First-principles data

Compound & Space group & System & Method & Result & expt. \\
\hline
orthorhombic BaSrMn$_3$As$_4$ & #38 & - & HSE06 & computed least direct gap 0.62 eV & - \\
rhombohedral Mg$_4$Ti$_4$B$_6$O$_5$ & #166 & - & PBE & formation energy -1.89 eV/atom & - \\
monoclinic Fe$_3$(H$_2$PO$_4$)(PO$_4$)(OH)$_5$·H$_2$O & #8 & - & r2SCAN+U+rVV10 & density 2.99 g/cm³ & - \\
perovskite TlCrO$_3$ & - & - & r2SCAN+U & largest atomic moment 2.41 μB; magnetisation 0.00 T; lead of parallel spins over the best other order -21 meV per magnetic atom & ordered moment 2.46 μB (for Cr, at 1.5 K, by neutron diffraction, on a polycrystal) \\
hexagonal KVCl$_3$ & #194 & - & r2SCAN & net magnetic moment 0.00 μB/atom & - \\
monoclinic MgCr$_2$O$_7$ & #5 & element: Li & derived from the filling of voids (a learned potential's choice of filling) & capacity on filling it with Li 108 mAh/g & - \\
monoclinic AlWF$_6$ & #12 & - & r2SCAN+U & density 5.38 g/cm³ & - \\
tetragonal Li$_2$Mn$_2$O$_3$ & #119 & - & r2SCAN & net magnetic moment 0.00 μB/atom & - \\
orthorhombic InOCl & #59 & - & optB86b-vdW & step in the vacuum level across a free layer 0.00 eV; depth of a free layer's lowest empty level below the vacuum's 5.15 eV & - \\
SmPd2In intermetallic & Fm-3m & - & r2SCAN & density 9.95 g/cm³; energy above competing phases 48 meV/atom; states at Fermi level 0.58 per eV per atom & - \\
monoclinic LiNiF$_4$ & #5 & - & r2SCAN+U & density 3.77 g/cm³; energy above competing phases 28 meV/atom & - \\
MnSnI4 & C2/m & - & r2SCAN+rVV10 & largest atomic moment 4.55 μB; magnetisation 0.00 T; lead of parallel spins over the best other order -3 meV per magnetic atom & - \\